Compound	Space group	Case	Theory	Remark	Result	expt.
InSc2AlN4	P3m1	-	GGA-PBE	-	hole effective mass (harmonic mean over directions) 0.833 m0	-
PbHf3C3Sn	P3m1	at 6 GPa	r²SCAN	-	DOS within ~0.2 eV of EF 0.195 states/eV per atom	-
WSSe	P-3m1	+3% biaxial strain in the (0001) plane	GFN1-xTB (tight binding)	-	atomic volume 18.9 Å3/atom	-
HfGeSi4N8	Pm	-2.4% (001) biaxial strain	HSE06@PBE	-	theoretical bandgap energy 3.92 eV	-
WMoS3Se	-	freestanding sheet	WC	doubtful	conduction band minimum below the vacuum level 4.10 eV	-
VSe2	-	freestanding sheet, -3% uniaxial strain along the shortest lattice vector	MACE-MPA-0 (machine-learned potential)	-	energy difference ΔE with respect to the unstrained lattice 5.466 meV per atom; uniaxial stress (tension positive) -1.821 N/m	-
MoSSe	P-6m2	-	GFN1-xTB (tight binding)	doubtful: it relaxed to a cell whose proportions differ from the given one's by over 8%	atomic volume 19.0 Å3/atom	-
Ca2CoOsO6	P2_1/c	-	r²SCAN	-	highest spin moment of any atom 1.730 μB	-
YScBN3	Imm2	-	WC	doubtful: it includes the strain energy of another functional's geometry	formation energy -1.19 eV/atom	-
Mn2CoCuSb2	P-4m2	-	MACE-MPA-0 (machine-learned potential)	-	elastic modulus C44 47.29 GPa	-
FePS3	C2/m	+1.2% biaxial strain in the (001) plane	r²SCAN	not the ground state	magnetization M 0.00 μB/atom	-
SnSiC2	R3m	+2.4% (0001) biaxial strain	GLLB-SC	-	theoretical bandgap energy 2.13 eV	-
Sn2FeTaO6	P4/mmm	-	GGA-PBE	not the ground state	theoretical density 7.373 g cm⁻³; mean nearest-neighbour (NN) spacing 2.118 Å; unit-cell edge length a 3.971 Å; unit-cell parameter c 8.145 Å; average of the 12 shortest interatomic distances from the Sn site 2.844 Å	-
WGe2SiO8	C2	-	GGA-PBEsol	-	theoretical density 4.023 g cm⁻³; mean nearest-neighbour (NN) spacing 1.707 Å; unit-cell edge length a 7.994 Å; b-axis length 6.205 Å; unit-cell parameter c 8.082 Å; conventional unit cell angle β 92.22 °	-
wurtzite MgTe	-	-1.2% (0001) biaxial strain	DFT-LDA	-	energy difference ΔE with respect to the unstrained lattice 1.915 meV per atom; mean biaxial stress (tension positive) -0.783 GPa	-
ZnIn2S4	-	freestanding sheet, +3% uniaxial strain along the shortest lattice vector	GGA-PBE	doubtful	work function φ 6.71 eV	-
K3Sb	P6_3/mmc	-	PET-OMAD-S (machine-learned potential)	-	atomic volume 41.7 Å3/atom	volume 42.02 Å³/atom (diffraction)
zinc-blende AlN	-	-	GGA-PBE	-	one-third of the trace of the high-frequency dielectric tensor 4.659	electronic permittivity 4.2 (zinc blende)
dhcp Au	-	-	GGA-PBEsol	-	atomic volume 17.0 Å3/atom	Au (Fm-3m): volume 16.88 Å³/atom (293 K, diffraction)
CuAuSn8	C222	-	PW91	-	formation energy 0.01 eV/atom	-
WO3	Pm-3m	(001)-plane biaxial strain: +1%, cell clamped out of plane	PET-OMat-S (machine-learned potential)	-	lowest optical-branch frequency at the BZ center (negative for an imaginary mode) -102.2 cm⁻¹	-
HfSeO5	Pnma	-	r²SCAN	-	electron effective mass 0.65 m0	-
CdSn2O5	Cmcm	-4.5% (001) biaxial strain	GGA-PBE	-	theoretical bandgap energy 0.81 eV	-
MoCoSi	F-43m	-	GGA-PBEsol	-	unit-cell edge length a 5.491 Å; theoretical density 7.342 g cm⁻³; mean nearest-neighbour (NN) spacing 2.377 Å	-
Mg2YVO6	Cc	-	r2SCAN+rVV10	-	hole effective mass (harmonic mean over directions) 5.332 m0	-
Sr2VReO6	Fm-3m	-	AM05	-	atomic volume 11.7 Å3/atom	-
KBiTi2O6	P4/mmm	at 5 GPa	GGA-PBEsol	-	volumetric strain -2.483 %	-
Nb4TaN5	R-3m	-	AM05	-	DOS within ~0.2 eV of EF 0.451 states/eV per atom	-
LiMgP	P4/nmm	-	PBE+D3(BJ)	doubtful	DOS within ~0.2 eV of EF 0.041 states/eV per atom	-
Pb4SSeTe2	Pmm2	+1.6% biaxial strain in the (010) plane, other dimensions held	GGA-PBEsol	doubtful: the gap is so narrow that the bands may be inverted	electron effective mass 0.13 m0	-
In4PAs3	Amm2	-	PET-MAD-S 1.6 (machine-learned potential)	-	bulk modulus K 58 GPa	-
SrCaCu2Se4	P4/mmm	-2.25% biaxial strain in the (100) plane	DFT-LDA	-	DOS within ~0.2 eV of EF 0.336 states/eV per atom	-